Calculated properties

Compound  Space group  Case  Method  Remark  Result  lab value
L12 LuAl3  Pm-3m, No. 221  in the unit cell of LuGa3  PBE+D3(BJ)  -  average Fermi velocity 6.857 10⁵ m/s  -
NiCu2  I4/mmm  on the lattice of PtCu2  r2SCAN  -  average Fermi velocity 4.562 10⁵ m/s  -
CsCl-type LiAu  Pm-3m  -  LDA  doubtful  average Fermi velocity 11.53 10⁵ m/s  -
ZrSe2  Fm-3m, No. 225  -  r2SCAN  -  average Fermi velocity 3.069 10⁵ m/s  -
HfZrN2  P-6m2  -  LDA  doubtful  average Fermi velocity 4.650 10⁵ m/s  -
B2 MgPd  -  +1% uniaxial strain parallel to [001]  r2SCAN  doubtful  average Fermi velocity 6.412 10⁵ m/s  -
AuAlO2  P4/mmm  -  r2SCAN  -  average Fermi velocity 1.886 10⁵ m/s  -
InGaAs2  R-3m, No. 166  -  r2SCAN+rVV10  doubtful  average Fermi velocity 7.757 10⁵ m/s  -
CaCuOS  Pmmm, No. 47  at a pressure of 3 GPa  PBE  -  average Fermi velocity 6.011 10⁵ m/s  -
hcp Hf  P6_3/mmc, No. 194  -  AM05  doubtful  average Fermi velocity 3.559 10⁵ m/s  -
AuGaNI  R3m, No. 160  -  PBEsol  doubtful  average Fermi velocity 6.132 10⁵ m/s  -
NiCu  Pm-3m, No. 221  -  PBEsol  -  average Fermi velocity 2.101 10⁵ m/s; largest atomic spin magnetic moment 0.166 μB; ΔE relative to the CuPt-type structure 77.37 meV per atom  -
NaSn3  Pm-3m, No. 221  under uniaxial strain of +2.4% in the [001] direction, other dimensions fixed  PBEsol  doubtful  average Fermi velocity 6.903 10⁵ m/s  -
MoZrN2  P-6m2, No. 187  in the unit cell of HfZrN2  LDA  doubtful  average Fermi velocity 3.231 10⁵ m/s  -
L12 Au3Cu  -  -  WC  -  average Fermi velocity 8.235 10⁵ m/s  -
TaTiSi2  Cmmm, No. 65  in the unit cell of ZrTiSi2  r2SCAN  doubtful  average Fermi velocity 4.435 10⁵ m/s  -
VN  P6_3/mmc, No. 194  at a pressure of 9 GPa  r2SCAN  doubtful  average Fermi velocity 2.516 10⁵ m/s  -
CuPt  P4/mmm, No. 123  at a pressure of 4.5 GPa  LDA  -  average Fermi velocity 4.076 10⁵ m/s  -
HfN  P6_3/mmc, No. 194  -0.8% uniaxial strain parallel to [0001]  PBEsol  doubtful  average Fermi velocity 6.589 10⁵ m/s  -
Co2CuAl  P4/mmm  -  WC  doubtful  average Fermi velocity 1.919 10⁵ m/s  -
TaGe  Fm-3m  on the lattice of HfGe  PBE  doubtful  average Fermi velocity 5.625 10⁵ m/s  -
LaHg2  P6/mmm  -  LDA  doubtful  average Fermi velocity 5.548 10⁵ m/s  -
Bi2TeSe  R-3m, No. 166  -  PBEsol  doubtful  average Fermi velocity 9.713 10⁵ m/s  -
B2 IrAl  -  at a pressure of 4 GPa  PBE  -  average Fermi velocity 3.878 10⁵ m/s  -
Heusler Co2FeSi  -  -  RPBE  -  average Fermi velocity 3.193 10⁵ m/s; largest atomic spin magnetic moment 2.795 μB  ordered moment = 2.6 μB (L2_1 full Heusler, for Fe, 300 K, XMCD at L2)
BaBi2  P6/mmm, No. 191  in the unit cell of BaSb2  PBE  doubtful  average Fermi velocity 5.379 10⁵ m/s  -
D022 ZrAl3  -  -  PBEsol  doubtful  average Fermi velocity 5.947 10⁵ m/s; ab-plane unscreened plasma frequency 4.675 eV  -
CuAl3  P4/mmm, No. 123  -  LAK  doubtful  average Fermi velocity 10.46 10⁵ m/s  -
Pt3Ag  Cmmm, No. 65  -  PBE  doubtful  average Fermi velocity 4.629 10⁵ m/s  -
AuAg  P-6m2, No. 187  -  PBE  -  average Fermi velocity 12.40 10⁵ m/s; isotropic shear modulus μ (Hill approximation) 26.42 GPa; E_VRH 73.50 GPa; Poisson's ratio (Hill) 0.391; polycrystalline P-wave velocity 3.233 km s⁻¹; polycrystalline transverse sound velocity 1.367 km s⁻¹  -
NbN  Fm-3m  at 2.5 GPa  PBE  -  average Fermi velocity 8.683 10⁵ m/s  -
rock-salt AgF  Fm-3m  -  LDA  -  average Fermi velocity 2.224 10⁵ m/s  -